DFT results

orthorhombic Y₂ZrTaAs₂ (No. 71) | HSE | calculated band gap 0.00 eV
chalcopyrite ZnGeAs2 (I-42d) | TASK | calculated band gap 1.08 eV; vs experiment: band gap = 1.15 eV
IF3 (Cmc21) | rMS-RPBEl | calculated band gap 2.00 eV
triclinic NS₂O (No. 2), at 8 GPa | DD-r2SCANH | calculated band gap 2.65 eV
tetragonal BeCN₂ (No. 119), at 5 GPa | evGW0@PBEsol | calculated band gap 6.27 eV
triclinic CuHg₂AlTeS₃ (No. 1) | HSE | calculated band gap 1.20 eV
monoclinic TlNaTeBr₄Cl₂ (No. 5), in the unit cell of KNaTeBr₄Cl₂ | HSE | calculated band gap 2.82 eV
orthorhombic Sn₂Cd₃SSe₄ (No. 44), in the unit cell of Zn₂Cd₃SSe₄ | GGA-PBEsol | calculated band gap 0.68 eV